DFT results

formula; space group; case; method; remark; result; measured
CsCl-type AgLa; #221; -; r2SCAN meta-GGA; -; "density of states within about 0.2 eV of the Fermi level 0.845 states/eV per atom; mean Fermi velocity 5.324 10⁵ m/s"; -
FePtPd2; Fm-3m; at 6 GPa; DFT (PBEsol); -; "density of states within about 0.2 eV of the Fermi level 0.832 states/eV per atom; mean Fermi velocity 3.020 10⁵ m/s; spin polarisation near the Fermi level -18.61 %; largest spin moment on one atom 3.173 μB"; -
Ga4PAs2Sb; #8; -; PET-MAD-S 1.6+D3(BJ) (machine-learned potential); -; energy of formation -0.37 eV/atom; -
VGe2Sb; #160; -0.8% biaxial strain in the (0001) plane; DFT (PBE); -; "density of states within about 0.2 eV of the Fermi level 0.753 states/eV per atom; mean Fermi velocity 2.547 10⁵ m/s"; -
WS2; #194; -1.2% biaxial strain in the (0001) plane; GFN1-xTB (tight binding); -; "energy relative to the unstrained cell 3.775 meV/atom; mean in-plane stress, positive in tension -3.012 GPa"; -
Ca4Bi2O; #139; -; DFT-LDA; -; "elastic constant C33 95.73 GPa; elastic constant C44 28.27 GPa; Poisson's ratio (Hill average) 0.224; longitudinal speed of sound in a polycrystal 4.208 km/s; transverse speed of sound in a polycrystal 2.510 km/s; elastic Debye temperature 283.4 K"; -
monoclinic In2Ge2O7; -; at 6 GPa; PET-OMat-S (machine-learned potential); -; volume 12.9 Å³/atom; In2Ge2O7 (C2/m) at ambient pressure: volume 12.54 Å³/atom (diffraction)
CsH2PO4; #11; -; revPBE+D3(BJ); -; computed band gap 5.40 eV; -
SrCaHf2O6; #121; -; DFT (PBE); -; lowest optical phonon at the zone centre (negative if imaginary) -130.3 cm⁻¹; -
W2GeSiTe8; Pmmm; -; PET-OMAD-S (machine-learned potential); -; energy of formation 0.28 eV/atom; -
GeSb2O6; #162; -; DFT (PBEsol); without LO-TO splitting; top optical phonon 634 cm-1; -
RbKAl2F8; Cmmm; -; SevenNet-0 (machine-learned potential); -; energy of formation -3.33 eV/atom; -
InAlNAs; #160; on the lattice of InGaNAs; DFT (PBE); -; density of states within about 0.2 eV of the Fermi level 0.101 states/eV per atom; -
TiSiC2; #186; -; PET-OMat-S (machine-learned potential); -; lowest optical phonon at the zone centre (negative if imaginary) 87.37 cm⁻¹; -
Mo2N; #141; -1.5% biaxial strain in the (001) plane; DFT (PBEsol); -; volume 11.6 Å³/atom; unstrained Mo2N (I41/amd): volume 11.76 Å³/atom (diffraction)
InGa2AlO6; R3; +3% biaxial strain in the (0001) plane; DFT (PBE); -; "energy relative to the unstrained cell 22.67 meV/atom; mean in-plane stress, positive in tension 11.51 GPa"; -